PBEsol gives In2BiSbSe4 (C2/m, No. 12) a volume of 26.6 Å³/atom.
SevenNet-0 (machine-learned potential) predicts that Y2TaNbO8 (P-4m2, No. 115) (2 + 2 superlattice) has a volume of 15.2 Å³/atom.
PET-OMat-S (machine-learned potential) gives Hf3Zr3C2N2 (Pm, No. 6) (2 + 2 superlattice) a volume of 14.8 Å³/atom.
Measurements on CdAg (Pm-3m) find a volume of 18.46 Å³/atom (diffraction). LDA predicts that CdAg (P-3m1, No. 164) (2 + 2 superlattice) has a volume of 17.5 Å³/atom.
PET-OMAD-S (machine-learned potential) predicts that WReP2 (Pmm2) has a volume of 14.1 Å³/atom.
PET-OMat-S+D3(BJ) (machine-learned potential) gives WSeS (P-6m2, No. 187) (2 + 2 superlattice) a volume of 18.7 Å³/atom.
In the lab, Ni (Fm-3m) shows a volume of 10.94 Å³/atom (293 K, diffraction). PET-OMat-S (machine-learned potential) predicts that hcp Ni has a volume of 10.8 Å³/atom.
r²SCAN predicts that TiVGe2 (Immm) has a volume of 15.1 Å³/atom.
PBEsol predicts that MgLa2O4 (I4/mmm, No. 139) has a volume of 13.3 Å³/atom.
PBEsol predicts that Co3SiGe (P-6m2, No. 187) (1 + 1 superlattice) has a volume of 12.0 Å³/atom.
r²SCAN predicts that NbWMo2C2Si2 (P3m1, No. 156) (1 + 1 superlattice) has a volume of 12.9 Å³/atom.
GFN1-xTB (tight binding) gives HfTiV2C2N2 (P4/mmm, No. 123) (1 + 1 superlattice) a volume of 9.4 Å³/atom.